| compound | space group | case | method | volume [Å³ per atom] | observed |
|---|---|---|---|---|---|
| ZrNiGe | P6₃mc | - | MS-B86bl | 15.8 | - |
| YCr₂Ga₂C | P4/mmm | - | PBEsol | 14.0 | - |
| RbCa₂Cl₅ | Immm | at 3 GPa | r2SCAN | 24.9 | - |
| YSc₂InN₄ | Cmmm | -0.5% biaxial strain in the (001) plane | PBEsol | 12.2 | - |
| InAl7N5P3 | Pm | - | HSE06 | 14.2 | - |
| Li2BiAsO6 | C2 | - | HSE06 | 11.3 | - |
| purple plague (AuAl₂) | Fm-3m | +1.2% biaxial strain in the (001) plane | PBEsol | 18.2 | unstrained AuAl2 (Fm-3m): volume 18.00 Å³/atom (diffraction) |
| ordered Cd₀.₈Zn₀.₂S₀.₈Te₀.₂ | Imm2 | - | r2SCANh | 25.8 | - |
| ordered Hf₀.₅Zr₀.₅N | I4₁/amd | - | PBEsol | 11.6 | - |
| ordered Mg₀.₂Hg₀.₈S₀.₂Te₀.₈ | I-4m2 | -0.75% biaxial strain in the (001) plane | MACE-MPA-0 (machine-learned potential) | 34.3 | - |
| Rb₂SO₂F₄ | I4/mmm | - | MS-PBEl | 18.4 | - |
| LaAgSi | I4₁md | - | PBEsol | 23.0 | - |
| MgAu₂SnSe₃Te | Cm | - | LDA+U | 26.9 | - |
| Zr₂PdAuCu₂In₂ | P-4m2 | - | PBEsol | 17.2 | - |
| ZnIn₂SiN₄ | I-42m | - | MACE-MPA-0+D3(BJ) (machine-learned potential) | 12.7 | - |
| rock-salt SnSe | Fm-3m | - | PBEsol | 26.3 | volume 27.27 Å³/atom (diffraction) |
| wurtzite CdTe | P6₃mc | at 2 GPa | HSE06 | 33.8 | CdTe (F-43m) at ambient pressure: volume 34.01 Å³/atom (diffraction) |
| Ti3In | I4/mmm | - | LDA | 16.8 | - |
| RuRhPtAl₃ | Amm2 | -3% biaxial strain in the (001) plane | HSE12 | 12.8 | - |
| TiCu₂Zn | Fm-3m | - | PBEsol | 12.9 | - |
| Ta₃Mg | P4/mmm | - | GAM | 18.5 | - |
| Sc₂GaSi₂ | P4/mbm | - | r2SCAN+SOC | 17.3 | - |
| Li₂LaYSe₄ | P2/m | - | r2SCAN | 24.7 | - |
| ZrPdAg₂ | I4/mmm | - | SevenNet-l3i5 (machine-learned potential) | 18.1 | - |
| Gd₂Si₂O₇ | C2/m | at 10 GPa | HSE06 | 12.6 | Gd2Si2O7 (P-1) at ambient pressure: volume 12.29 Å³/atom (diffraction) |
| GaAl₂As₂Bi | Cm | - | PET-OMat-S (machine-learned potential) | 26.6 | - |
| AgInP₂Se₅S | P1 | - | BEEF-vdW | 27.2 | - |
| NbMo₂ | Cmcm | - | HSE06 | 16.1 | - |
| Ta₂WN₃ | R32 | - | vdW-DF2 | 11.4 | - |
| ordered ZnS₀.₂₅Se₀.₇₅ | Cm | -0.5% biaxial strain in the (001) plane | Stillinger-Weber (force field) | 22.0 | - |
| ordered Mg₀.₂₅Hg₀.₁₂₅Zn₀.₆₂₅S | P3m1 | - | r2SCAN | 21.1 | - |
| PbGe₅ | P3m1 | - | r2SCAN | 25.8 | - |